[PET-OMAD-S (machine-learned potential)] alpha-SnS (Pnma), at 3 GPa: volume = 21.8 Å³/atom [measured: SnS (Pnma) at ambient pressure: volume = 24.31 Å³/atom (diffraction)]
[HSE06+D3(BJ)] triclinic H2GaBr5 (No. 1): calculated band-gap energy = 4.70 eV
[DFT-r2SCAN] monoclinic CuAg2C3N3S3 (No. 8), +2.4% biaxial strain in the (001) plane: calculated direct band gap = 2.558 eV
[DFT-PBEsol] orthorhombic Sc3TaN4 (No. 65): heat of formation = -1.95 eV/atom
[DFT-PBEsol] La2RuCuC (P4/mmm): heat of formation = -0.13 eV/atom
[DFT-r2SCAN] orthorhombic Rb3NaH4Po4 (No. 44) (remark: without LO-TO splitting): highest Γ-point phonon frequency = 4255 1/cm
[DFT-PBEsol] Mg3CdO4 (P4/mmm): volume = 10.5 Å³/atom
[PET-OMAD-S (machine-learned potential)] In2BSb3 (I-4m2): GH = 22.42 GPa, modulus of elasticity (Hill average) = 59.23 GPa, c11 = 84.70 GPa, c12 = 31.95 GPa, c13 = 43.91 GPa, c33 = 89.19 GPa
[MS2] tetragonal CuSc2ZrO (No. 123): volume = 16.2 Å³/atom
[DFT-r2SCAN] trigonal Ba3FeNb2O9 (No. 164): DOS near EF (about ±0.4 eV) = 0.130 states/eV per atom, spin polarization near the Fermi level = -97.98 %, c11 = 197.9 GPa, c12 = 121.6 GPa, c13 = 116.5 GPa, c33 = 271.2 GPa
[DFT-r2SCAN] rhombohedral HInSe2 (No. 160): volume = 24.7 Å³/atom
[DFT-r2SCAN] rhombohedral Be3ZnS2Se2 (No. 160), -3% biaxial strain in the (0001) plane: elastic strain energy = 18.50 meV per atom, average in-plane stress (tensile positive) = -6.071 GPa
[DFT-r2SCAN] trigonal CsPtO6I (No. 149): ρ = 5.711 g/cm3, average distance from each atom to its closest neighbor = 2.050 Å, lattice constant a = 5.193 Å, unit-cell parameter c = 6.858 Å, average Cs-site bond length (6 nearest neighbors) = 3.040 Å
[DFT-HSE06] hexagonal LaSeF (No. 187): calculated band-gap energy = 2.20 eV [measured: LaSeF (P4/nmm): band gap = 2.2 eV]
[HISS] rhombohedral Sr2Ir3Au (No. 166): calculated band-gap energy = 0.00 eV
[PET-OMat-S (machine-learned potential)] rock-salt ZnO, +0.5% uniaxial strain along [001]: frequency of the lowest Γ-point optical mode (negative values denote imaginary frequencies) = 193.3 1/cm
[SG4] Ta2HfC3 (Immm): DOS near EF (about ±0.2 eV) = 0.273 states/eV per atom
[r2SCAN+D3(BJ)] monoclinic Sn2S3 (No. 12): calculated band-gap energy = 0.00 eV [measured: Sn2S3 (Pnma): band gap = 1.1 eV (single crystal, 300 K, indirect, XPS and IPES)]
[DFT-HSE06] orthorhombic Ti4TaV3Mn2 (No. 38), +1% uniaxial strain along [100]: DOS near EF (about ±0.2 eV) = 0.663 states/eV per atom, elastic strain energy = 0.948 meV per atom, uniaxial stress σ (positive in tension) = 1.913 GPa
[DFT-PBEsol] rhombohedral Co4P4SeS3 (No. 146), +2.4% biaxial strain in the (10-10) plane: calculated direct band gap = 1.163 eV
[DFT-r2SCAN] trigonal PtZn2 (No. 164) (remark: without LO-TO splitting): highest Γ-point phonon frequency = 206 1/cm
[HSE03] tetragonal ScPdCuGe2 (No. 119): frequency of the lowest Γ-point optical mode (negative values denote imaginary frequencies) = 96.44 1/cm
[DFT-r2SCAN] rhombohedral ScGaN2 (No. 166), +1% uniaxial strain along [0001]: volume = 10.5 Å³/atom
[DFT (LDA)] SrSiO3 (P212121) (remark: doubtful: it includes the strain energy of another functional's geometry): heat of formation = -3.33 eV/atom [measured: SrSiO3 (C2/c): formation enthalpy = -1633.9 kJ/mol (298 K)]
[HISS] monoclinic Na2YBiTe3Se (No. 6), +2% biaxial strain in the (010) plane: calculated band-gap energy = 2.27 eV
[DFT-r2SCAN] monoclinic Cu2CdSnSeS3 (No. 8) (remark: doubtful: the gap is so narrow that the bands may be inverted): electron effective mass m* = 0.06 m_e
[DFT-r2SCAN] trigonal LaAl2LuO6 (No. 156): calculated band-gap energy = 3.04 eV
[DFT-PBEsol] orthorhombic SiO2 (No. 20), at 6 GPa (remark: without LO-TO splitting): highest Γ-point phonon frequency = 1261 1/cm [measured: SiO2 (rutile (stishovite), P42/mnm) at ambient pressure: highest zone-centre phonon = 967 cm⁻¹ (Raman scattering)]
[SevenNet-0+D3(BJ) (machine-learned potential)] BaO3 (Aea2): bulk modulus B = 50 GPa
[PET-OMat-S (machine-learned potential)] orthorhombic SnSi3 (No. 59), -4.5% uniaxial strain along [010]: volume = 23.2 Å³/atom
[DFT-PBEsol] Rb3La3S3Te2Se (Cm): frequency of the lowest Γ-point optical mode (negative values denote imaginary frequencies) = 54.85 1/cm, relative permittivity εr (electronic contribution, averaged over directions) = 5.531, directionally averaged long-wavelength refractive index = 2.352
[DFT-PBEsol] FeTaF6 (Fm-3m), +2% uniaxial strain along [001]: net magnetic moment μ = 0.38 μB/atom